Computed values

compound  symmetry  system  method  remark  result  lab value
LiSmTe2  R-3m  -  DFT-r2SCAN  -  formation energy -1.54 eV per atom  -
SrNb2O6  Pnma  -  DFT-HSE06  -  electronic permittivity 4.49; lowest optical vibration at Γ -83 cm⁻¹; highest vibration at Γ, with the longitudinal shift 904 cm⁻¹  -
orthorhombic Sr3TaAs3O  Pnma  temperature: 300, mass of: Sr, mass: 137.3  Boltzmann equation in r2SCAN+rVV10, with Sr's mass set to 137.3  -  share of the lattice thermal conductivity that is tunnelling between modes at 300 K by the Boltzmann equation in r2SCAN, with one element's mass changed 4.49 %; share of the heat-carrying phonons' scattering that is by four-phonon collisions at 300 K by the Boltzmann equation in r2SCAN, with one element's mass changed 5.1 %; free path beyond which half of the heat is carried at 300 K by the Boltzmann equation in r2SCAN, with one element's mass changed 34.1 nm; lattice thermal conductivity along a at 300 K by the Boltzmann equation in r2SCAN, with one element's mass changed 3.67 W/(m K); lattice thermal conductivity along b at 300 K by the Boltzmann equation in r2SCAN, with one element's mass changed 3.40 W/(m K); lattice thermal conductivity along c at 300 K by the Boltzmann equation in r2SCAN, with one element's mass changed 2.09 W/(m K)  -
tetragonal iron trialuminide (FeAl3)  P42/mnm  -  DD-r2SCANH  -  excess of the least direct gap over the band gap by DD-r2SCANH 0.64 eV  -
CaAl2Si2-type BaMg2As2  -  -  DFT-r2SCAN  -  lattice thermal conductivity along a at 300 K by the Boltzmann equation in r2SCAN 6.67 W/(m K); lattice thermal conductivity along b at 300 K by the Boltzmann equation in r2SCAN 6.67 W/(m K); lattice thermal conductivity along c at 300 K by the Boltzmann equation in r2SCAN 5.11 W/(m K); free path beyond which half of the heat is carried at 300 K by the Boltzmann equation in r2SCAN 38.9 nm; mean lattice thermal conductivity with one isotope of each element at 300 K by the Boltzmann equation in r2SCAN 6.22 W/(m K); share of the heat-carrying phonons' scattering that is by four-phonon collisions at 300 K by the Boltzmann equation in r2SCAN 7.5 %  -
orthorhombic Nb8Ru(1 3 1)  Fmmm  -  r2SCAN+rVV10  -  work function 4.07 eV  -
monoclinic Bi6TiO8(PO4)2  C2  wavelength: 589  HSE06 with independent particles, at 589 nm  -  refractive index at 589 nm, if that lies below the direct gap, on HSE06's bands 2.16; birefringence at 589 nm, if that lies below the direct gap, on HSE06's bands 0.063  -
CaBe2N2  I4/mcm  (001) surface  DFT-r2SCAN  -  surface energy 1.09 J/m²  -
La3Ni4  Cmcm  -  r2SCAN+rVV10, for its lowest face  -  surface energy 0.98 J/m²; work function 2.75 eV  -
orthorhombic antimony selenide iodide (SbSeI)  Pnma  -  rev-vdW-DF2  -  volume 31.8 Å³ per atom  volume = 31.15 Å³/atom (diffraction)
orthorhombic BiSbS3  Pnma  wavelength: 520, thickness: 2000, diameter: 20, bias: 3, gap: HSE06, bands: semilocal  HSE06, with r2SCAN's spin-orbit correction  -  calculated band gap in the photodiode 1.31 eV  -
hexagonal ordered Hf0.75Zr0.25(10-10)  P63/mmc  -  DFT-r2SCAN  -  work function 3.82 eV  -
monoclinic uranyl pyrovanadate (U2V2O11)  P21/c  (1 0 0) face  DFT-r2SCAN  -  ionization potential 8.60 eV  -
MgCuAl2  Cmcm  -  DFT-r2SCAN  -  net magnetic moment 0.00 μB per atom  -
Zr3GaO  Cmcm  -  DFT-r2SCAN  -  plasma energy in r2SCAN 3.39 eV; resistivity at 300 K of a square wire 8 nm wide in r2SCAN 28.4 μΩ cm; phonon-limited resistivity at 77 K by Ziman's formula in r2SCAN 5.68 μΩ cm; Drude lifetime of the electrons at 300 K 10.2 fs; rise of the phonon-limited resistivity with temperature at 300 K in r2SCAN 0.375 % per K; ratio of the highest to the lowest resistivity by direction in r2SCAN 6.10  -
orthorhombic Yb3Sn5  Cmcm  -  DFT-r2SCAN  -  bulk modulus 48 GPa  -
rhombohedral Y3InO6  R-3  -  DFT-HSE06  -  lattice thermal conductivity along a at 300 K by the Boltzmann equation in HSE06 12.00 W/(m K); lattice thermal conductivity along b at 300 K by the Boltzmann equation in HSE06 12.00 W/(m K); lattice thermal conductivity along c at 300 K by the Boltzmann equation in HSE06 11.32 W/(m K); free path beyond which half of the heat is carried at 300 K by the Boltzmann equation in HSE06 95.1 nm; mean lattice thermal conductivity with one isotope of each element at 300 K by the Boltzmann equation in HSE06 11.78 W/(m K); share of the heat-carrying phonons' scattering that is by four-phonon collisions at 300 K by the Boltzmann equation in HSE06 2.4 %  -
orthorhombic TaPt  Pmma  -  DFT-r2SCAN  the magnetic order is undecided  largest atomic moment 0.25 μB; magnetisation 0.00 T; size of the spin polarisation at Fermi level 0.00 %; lead of parallel spins over the best other order -3 meV per magnetic atom  -
monoclinic Co5Ni3Al18  Cm  compare: mixture  DFT-PBEsol  -  volume in PBEsol 13.58 Å³ per atom; formation energy in PBEsol -0.489 eV per atom  -
rhombohedral Ta2Cr2C3  R-3m  -  DFT-r2SCAN  -  density 10.63 g/cm³; energy above competing phases 29 meV/atom; cohesive energy 6.90 eV/atom; states at Fermi level 0.24 per eV per atom  -
chalcopyrite ZnGeAs2  I-42d  -  DFT-HSE06  -  calculated least direct gap 1.12 eV  band gap = 1.15 eV (chalcopyrite, at Γ)
MAB phase manganese aluminium boride(1 0 1)  Cmmm  -  DFT-r2SCAN  -  surface energy 2.12 J/m²  -
ilmenite-type sodium manganese trichloride  -  -  Boltzmann equation in r2SCAN+U  without scattering by spins  ratio of the lattice thermal conductivity in r2SCAN+U at 300 K in the best direction to that in the worst 1.28; lattice thermal conductivity in r2SCAN+U at 300 K in the worst direction 1.14 W/(m K); mean lattice thermal conductivity at 300 K by the Boltzmann equation in r2SCAN+U 1.35 W/(m K)  -
AgMgGaSe3  I-42d  -  r2SCAN+rVV10  -  static dielectric constant 8.7  -